Formula  Space group  System  experiment  Theory  Remark  Result
GaAlSb2  R3m  (11-20) surface, 8.7 Å film  -  DFT-PBEsol  -  electron affinity 4.13 eV
Sr2NiWO6  I4/m  N substituting for O (6-fold site), 8.33% N  -  DFT (r2SCAN)  -  lattice constant a 5.554 Å; lattice constant c 7.838 Å; mean distance from the doped site to its 2 nearest neighbours 1.887 Å; change in volume per atom -1.513 %
InAlP2  P3m1  (11-20) surface, 8.0 Å film  -  DFT-PBE  -  ionization potential 5.58 eV
tetragonal CrB(110) slab  -  5.1 Å thin film  CrB (Cmcm): work function 3 eV (thermionic emission)  DFT-PBEsol  doubtful  work function 5.11 eV
InGa2Sb3  I-4m2  -  -  PET-OMat-S (machine-learned potential)  -  bulk modulus 40 GPa
orthorhombic CrTiH  Amm2  -  -  PET-OMat-S (machine-learned potential)  -  lowest optical phonon at the zone centre (negative if imaginary) 223.8 cm⁻¹
cubic ReO3  Pm-3m  Ta_Re center, 11.1% Ta substitution  -  DFT (r2SCAN)  doubtful: the k-mesh, or the interpolation on it, may be too coarse  density of states within about 0.4 eV of the Fermi level 0.228 states/eV per atom
triclinic ordered ZrBr3.5Cl0.5  P1  -  -  PBE+D3(BJ)  -  density 4.048 g/cm³; mean distance to the nearest neighbour 2.537 Å; lattice constant a 6.464 Å; lattice constant b 6.625 Å; lattice constant c 7.820 Å; mean distance from Cl to its nearest neighbour 2.510 Å
trigonal GeSi2  P3m1  -  -  DFT (r2SCAN)  -  lattice constant a 3.898 Å; lattice constant c 9.523 Å
AlN  F-43m  (110) surface, 13.9 Å film  AlN (P63mc): ionisation energy 9.5 eV (air-exposed epitaxial film, unchanged after sputter and anneal, synchrotron ARUPS)  DFT (LDA)  -  ionization potential 5.77 eV
trigonal Co8NbTa2Ti  P3m1  V_Ta[0] center (next to 12 Co, 3 Nb and 1 Ti), 36-atom supercell  -  DFT (r2SCAN)  doubtful  density of states within about 0.4 eV of the Fermi level 1.149 states/eV per atom; spin polarisation near the Fermi level -22.99 %; net spin moment of the cell 28.52 μB; largest spin moment on one atom 1.588 μB
orthorhombic Ni2FeMn(110) slab  Pmmm  4.0 Å thin film  -  DFT-PBEsol  not the ground state  work function 4.70 eV
rhombohedral ordered Ca0.5Sr0.5F2  R-3m  Lu_Ca center, 1/4 substitution  -  DFT-PBE  doubtful  net spin moment of the cell 0.000 μB; largest spin moment on one atom 0.000 μB
hexagonal VSSe  P6_3mc  P_S center, 1/8 substitution  -  DFT (LDA)  -  density of states within about 0.4 eV of the Fermi level 0.646 states/eV per atom
trigonal ordered Cd0.5Zn0.5S(11-20) slab  P3m1  8.0 Å thin film  -  DFT-PBE  -  ionization potential 6.14 eV
alpha-SnS  Pnma  two-dimensional (2D) nanosheet, thickness of 3 layers  bulk SnS (orthorhombic, Pnma): smallest direct gap 1.3 eV  hybrid DFT (HSE06)  -  computed smallest direct gap 1.959 eV
rhombohedral TiNaAsCl(11-20) slab  R3m  7.0 Å thin film  -  DFT-PBE  doubtful: the gap is so narrow that the bands may be crossed or inverted  computed band gap 0.05 eV
hexagonal Al5Ni2  P6_3/mmc  Pt_Ni center (9-fold site), 1/8 substitution  -  optB88-vdW  -  density of states within about 0.4 eV of the Fermi level 0.329 states/eV per atom
ScAlN2  P4/mmm  (110) surface, 12.8 Å film  -  hybrid DFT (HSE06)  -  ionization potential 4.17 eV
hexagonal YBe2N2Br  P-6m2  -  -  DFT-PBE  -  formation energy -0.79 eV/atom
rhombohedral GaS  R-3m  two-dimensional (2D) nanosheet, thickness of 3 layers  GaS (P63/mmc): ionisation energy 6.5 eV (ultraviolet photoemission in ultrahigh vacuum)  r²SCAN+D3(BJ)  -  ionization potential 6.02 eV
orthorhombic ordered Ge0.25Si0.75(100) slab  Fmm2  d_slab = 9.7 Å, hydrogen termination  -  PET-OMAD-S (machine-learned potential)  -  surface energy relative to the bulk and H2 molecules 0.203 J/m²
Cu  Fm-3m  (311) surface, 14.0 Å film  -  DFT-PBEsol  -  mean distance to the nearest neighbour 2.479 Å; distance between the film's outermost nuclei 12.67 Å; shortest distance between two atoms 2.439 Å
zincblende CdTe  -  Cl_Te center, 1/16 substitution  -  DFT (r2SCAN)  doubtful: it includes the strain energy of another functional's geometry  substitution energy 0.54 eV
triclinic Al4GaInSc2O12  P1  -  -  DFT-PBE  doubtful: it includes the strain energy of another functional's geometry  energy of mixing from ScGaAl2O6 and ScInAl2O6 in the Cm structure 1.145 meV/atom
Fe2Co  R32  -  -  DFT (r2SCAN)  -  density of states within about 0.4 eV of the Fermi level 1.462 states/eV per atom
rhombohedral AlGa2In2Sb5(11-20) slab  R3m  4.5 Å thin film  -  revTPSS  -  ionization potential 4.94 eV
hexagonal Mg2CaS3O12  P6_3/m  Li_Mg center, 1/4 substitution  -  DFT (LDA)  doubtful: it includes the strain energy of another functional's geometry  substitution energy 4.01 eV
SnSeS  Imma  (110) surface, 8.1 Å film  -  DFT-PBE  -  electron affinity 5.16 eV
monoclinic MoWS2Se2  Cm  two-dimensional (2D) nanosheet, thickness of 2 layers  -  PBE+D3(BJ)  doubtful  electron effective mass 0.54 m_e
orthorhombic W3GeSi5(100) slab  Fmm2  4.6 Å thin film  -  r²SCAN+SOC  -  density of states within about 0.2 eV of the Fermi level 0.663 states/eV per atom
vacancy-ordered double perovskite PdCs2I6  -  V_Pd[0] center, 36 atoms per supercell, pure elements as reference  -  DFT-PBE  doubtful: it includes the strain energy of another functional's geometry  formation energy 2.80 eV